Calculated properties

Within GGA-PBEsol, PbCdSe$_{2}$ [P3m1] is found to have a computed minimum direct band gap of 1.513 eV.
VSiC2 [P63mc] was studied in PET-OMat-S (machine-learned potential), where its softest optical mode frequency at q = 0 (negative if unstable) equals 99.03 1/cm.
Within GGA-PBEsol, an ultrathin sheet of ZrSnS$_{4}$ (uniaxial strain ε$_{yy}$ = +3%, y in-plane and ⊥ shortest lattice vector) is found to have an in-plane transverse strain of -0.485 %.
WMoS$_{3}$Te [P3m1] (+3% (0001) biaxial strain, out-of-plane dimension fixed) was studied in PET-OMat-S+D3(BJ) (machine-learned potential) (remark: without LO-TO splitting), where its top zone-centre optical mode equals 432 1/cm.
Within GGA-PBEsol, SnSiO$_{4}$ [C2] is found to have a volume per atom of 18.2 A^3/atom.
Within LDA, Mn6PtNiN2 [P4/mmm] (+2.4% biaxial strain in the (001) plane) is found to have a near-Fermi-level density of states (DOS, window half-width ≈ 0.2 eV) of 1.236 states/eV per atom and a direction-averaged in-plane stress σ$_{ip}$ (positive for tension) of 16.08 GPa.
Within GGA-PBE, pyrite-type titanium(IV) oxide [Pa$\bar{3}$] (at 8 GPa) (remark: doubtful) is found to have a directionally averaged hole effective mass (harmonic mean) of 0.758 m_0. In experiments on TiO2 (anatase, I41/amd) at ambient pressure, the hole mass is 0.8 m_e.
Within GGA-PBEsol, rocksalt lead monoselenide [Fm$\bar{3}$m] (at 1 GPa) is found to have a volume per atom of 27.9 A^3/atom. Experiment gives PbSe (Fm-3m) at ambient pressure a volume of 28.45 Å³/atom (120 K, diffraction).
KLaAu$_{4}$O$_{8}$ [I$\bar{4}$] (biaxial ε$_{∥}$ = +1%, (001) plane) was studied in GGA-PBEsol, where its volume per atom equals 14.2 A^3/atom.
Within GGA-PBE, Bi2ScAlO6 [P-6m2] is found to have a directionally averaged hole effective mass (harmonic mean) of 1.390 m_0.
Within GGA-PBE, Nb$_{3}$Mo$_{3}$PtAl [R3] is found to have a formation energy of -0.26 eV/atom.
Within LDA, TaAsI [P$\bar{6}$m2] is found to have a near-Fermi-level density of states (DOS, window half-width ≈ 0.2 eV) of 0.557 states/eV per atom.